When Mn4GaAlC2 (P-6m2) is calculated with PBE, the magnetic moment per atom is 0.87 Bohr magnetons per atom. We ran PBEsol on W₂CdZnO₆ (R32) (-1.5% biaxial strain in the (0001) plane) and found that its ε⊥ (normal to the (0001) plane) is 2.893 %. We ran LDA on AlGaIn₂Sc₄N₈ (Cm) (+4.5% uniaxial strain along [010], other dimensions held) and found that its hole effective mass mh* harmonically averaged over directions is 0.566 m_0. When rutile SnO₂ (+2.4% shear strain between [100] and [001]) is calculated with HSE06@PBE, the theoretical E_gap is 2.72 eV. In the lab, unstrained SnO2 (P42/mnm) shows a band gap of 3.6 eV (300 K, optical). We ran PBE0 on InF₃ (Pm-3m) and found that its theoretical E_gap is 6.84 eV. In experiments on InF3 (R-3c), the band gap is 8.2 eV. When a 2D sheet of LuCl₃ is calculated with PBEsol (remark: doubtful), the ionization potential (IP) is 8.28 eV. When Zr2TiSnS8 (C2/m) (+0.8% biaxial strain in the (100) plane) is calculated with LDA, the volume is 21.3 Å3/atom. We ran PBEsol on GeSi₄C₅ (I-4) (remark: doubtful) and found that its electron effective mass m* is 0.30 m_0. When TaYO₄ (Cmmm) (on the lattice of ScTaO4) is calculated with SCAN, the theoretical E_gap is 3.33 eV. Measurements on unstrained TaYO4 (phase not stated) find an optical gap of 5.0 eV (luminescence excitation spectrum). When In₂CoAu₆Pd (P3m1) is calculated with PBE (remark: not the ground state), the DOS spin polarization near EF is -49.45 % and the largest on-site spin moment is 1.841 Bohr magnetons. We ran PBEsol on SnZrSr₂O₆ (P4/mbm) and found that its volume is 13.5 Å3/atom. We ran PBE+D3(BJ) on Li₆PBi (P-6m2) (remark: doubtful: the gap is so narrow that the bands may be crossed or inverted) and found that its theoretical E_gap is 0.02 eV. When GaSc₂N₃ (P-6m2) is calculated with r2SCAN, the theoretical smallest direct gap is 1.224 eV. When TiHfO₄ (I4₁/a) is calculated with PBEsol, the volumetric mass density is 7.704 g/cm^3, the avg. NN distance rNN is 1.893 Å, the unit-cell edge length a is 4.924 Å, the lattice parameter c is 10.32 Å and the mean distance between the titanium site and the 4 closest atoms is 1.847 Å. Experimentally, TiHfO4 (Pbcn) has a density of 7.21 g/cm³. When CaSeO₄ (F-43m) is calculated with PBEsol, the lowest optical phonon frequency at Γ (imaginary shown as negative) is -248.6 cm^-1 and the average electronic part of the relative permittivity is 3.066. When AlGaBP₃ (P3m1) is calculated with PET-MAD-S 1.6 (machine-learned potential), the volume is 17.4 Å3/atom. We ran PBE on Bi₄MnZrCa₂ (P-4m2) and found that its N(E) within ~0.2 eV of EF is 0.535 states/eV per atom, its DOS spin polarization near EF is -55.98 % and its largest on-site spin moment is 3.571 Bohr magnetons. We ran PBEsol on Ge₂SnN₄ (P2₁/m) (remark: doubtful) and found that its hole effective mass mh* harmonically averaged over directions is 4.746 m_0. When AlFeBi₂O₆ (R3) (+3% biaxial strain in the (0001) plane) is calculated with vdW-DF-cx (remark: not the ground state), the electron effective mass m* is 3.62 m_0. When In₆MoTa (P4/mmm) (+1.5% biaxial strain in the (100) plane) is calculated with PBE+rVV10L, the largest on-site spin moment is 1.027 Bohr magnetons. We ran SevenNet-0+D3(BJ) (machine-learned potential) on Ta₃NaO₈ (Pmmn) and found that its B0 is 65 GPa. When Ga₂Cu₂S₃Se (Pc) is calculated with PBEsol, the hole effective mass mh* harmonically averaged over directions is 0.283 m_0 and the ΔE relative to the C2 ordered structure (50% unlike pairs) is 1.077 meV/atom. We ran r2SCAN on A15 AuTi₃ (-2% biaxial strain in the (001) plane) and found that its volumetric mass density is 8.828 g/cm^3, its avg. NN distance rNN is 2.580 Å, its shortest Ti–neighbor distance in the first coordination shell is 2.476 Å, its maximum first-shell Ti–neighbour separation r_max is 3.130 Å and its ε⊥ (normal to the (001) plane) is 1.348 %. When CSi₂ (P3m1) is calculated with PBE, the volumetric mass density is 2.931 g/cm^3, the avg. NN distance rNN is 1.970 Å, the unit-cell edge length a is 3.215 Å, the lattice parameter c is 8.630 Å and the mean distance between the carbon site and the 4 closest atoms is 1.936 Å.